Simulation summary

HgSnCs2Cl6 (space group #148) by DFT-r2SCAN (remark: without LO-TO splitting) => maximum zone-center phonon frequency (no LO-TO splitting) 231 cm-1
InB3P4 (space group #115) by DFT-PBEsol (remark: without LO-TO splitting) => maximum zone-center phonon frequency (no LO-TO splitting) 729 cm-1
GeSe (germanium monoselenide) (space group #31) by optB88-vdW (remark: without LO-TO splitting) => maximum zone-center phonon frequency (no LO-TO splitting) 156 cm-1 [experiment: GeSe (gamma, hexagonal layered, P63mc): highest zone-centre phonon 269 cm⁻¹ (Raman spectroscopy)]
SnGe2O6 (space group P-31m) by DFT (LDA) (remark: without LO-TO splitting) => maximum zone-center phonon frequency (no LO-TO splitting) 729 cm-1
ReWS3Te (space group #156), applied [0001]–[1-100] shear of +1.12% by r2SCAN+D3(BJ) (remark: without LO-TO splitting) => maximum zone-center phonon frequency (no LO-TO splitting) 433 cm-1
CaRbCO3F (space group #187) by DFT (LDA) (remark: without LO-TO splitting) => maximum zone-center phonon frequency (no LO-TO splitting) 1495 cm-1
ZnCs2F4 (space group #139), cell parameters taken from Fr2ZnF4 by DFT-PBEsol (remark: without LO-TO splitting) => maximum zone-center phonon frequency (no LO-TO splitting) 382 cm-1
AlMgPt6 (space group #225) by EAM (force field) (remark: without LO-TO splitting) => maximum zone-center phonon frequency (no LO-TO splitting) 405 cm-1
Al4In3P4As3 (space group #160), at 2 GPa by DFT-PBEsol (remark: without LO-TO splitting) => maximum zone-center phonon frequency (no LO-TO splitting) 456 cm-1
TaZnLaCaO6 (space group #8) by DFT-PBEsol (remark: without LO-TO splitting) => maximum zone-center phonon frequency (no LO-TO splitting) 774 cm-1
CuNi4Ta (space group #216) by DFT-PBEsol (remark: without LO-TO splitting) => maximum zone-center phonon frequency (no LO-TO splitting) 454 cm-1
NiCrBaAs2 (space group #119), at 16 GPa by DFT-PBEsol (remark: without LO-TO splitting) => maximum zone-center phonon frequency (no LO-TO splitting) 362 cm-1
HfS2 (space group R-3m), at 1 GPa by HSE06+D3 (remark: without LO-TO splitting) => maximum zone-center phonon frequency (no LO-TO splitting) 342 cm-1 [experiment: HfS2 (P-3m1) at ambient pressure: highest zone-centre phonon 336 cm⁻¹ (single crystal, Raman scattering)]
CrRu2Zn (space group Fm-3m), at 10 GPa by DFT-PBEsol (remark: without LO-TO splitting) => maximum zone-center phonon frequency (no LO-TO splitting) 263 cm-1
MoV2O8 (space group #35), +2% (001) biaxial strain, out-of-plane dimension fixed by DFT-PBEsol (remark: without LO-TO splitting) => maximum zone-center phonon frequency (no LO-TO splitting) 960 cm-1
Ga2NiZr6 (space group #189) by HSE12s (remark: without LO-TO splitting) => maximum zone-center phonon frequency (no LO-TO splitting) 223 cm-1